1. ferroelectric LiNbO$_3$, +3% (0001) biaxial strain: HSE06@PBE calculated bandgap energy 5.36 eV; vs experiment: unstrained LiNbO3 (R3c): band gap = 4.0 eV (approximate value)
2. Co$_2$Si [#194], external pressure of 3 GPa: PBE volume 10.5 Å³/atom; vs experiment: Co2Si (Pnma) at ambient pressure: volume = 10.89 Å³/atom (diffraction)
3. PdSe$_2$ [#194]: vdW-DF-C09 formation energy per atom -0.03 eV/atom
4. W$_2$MoS$_5$Se, freestanding sheet: GFN1-xTB (tight binding) calculated bandgap energy 1.71 eV
5. TaWMo2P4 [Pmm2]: LAK DOS within ~0.2 eV of E$_F$ 0.345 states/eV per atom
6. Na2Si2O5 [P4/mmm]: HSEsol calculated bandgap energy 2.79 eV
7. YSc$_3$Ga$_2$N$_6$ [#156]: MACE-MPA-0 (machine-learned potential) lowest ω$_{opt}$(Γ) (< 0 if imaginary) -142.8 cm⁻¹
8. Na2PNO6 [Pm]: SevenNet-0 (machine-learned potential) (remark: without LO-TO splitting) highest-frequency Γ mode without LO–TO splitting 1435 cm⁻¹
9. W2MoS3Se3 [Cm], -0.8% biaxial strain in the (001) plane: PET-OMat-S+D3(BJ) (machine-learned potential) volume 18.5 Å³/atom
10. ordered NaMg$_{0.5}$Cd$_{0.5}$ [#194]: LDA formation energy per atom 0.00 eV/atom
11. Re$_2$MoO$_9$ [#65]: MACE-MPA-0 (machine-learned potential) bulk modulus B$_0$ 162 GPa
12. Sn$_3$PtS$_7$Se [#160], under uniaxial strain of +1% in the [0001] direction: PBE calculated lowest direct bandgap 0.845 eV
13. Sr$_2$HfZrO$_6$ [#83]: HSE06@PBE calculated lowest direct bandgap 5.504 eV
14. PBr3 [P63], +1% biaxial strain in the (0001) plane: r2SCAN+D3(BJ) E$_{strained}$ − E$_{unstrained}$ 0.117 meV atom⁻¹, average in-plane stress (σ$_{xx}$ + σ$_{yy}$)/2 (tensile > 0) 0.085 GPa
15. InAl$_2$GaAs$_3$Sb [#8], ordered, space group Cm, 46% unlike pairs: r2SCAN volume 25.7 Å³/atom
16. ScSbSeTe$_2$, freestanding sheet, under an in-plane biaxial strain of +4%: GLLB-SC conduction-band effective mass 0.35 m_0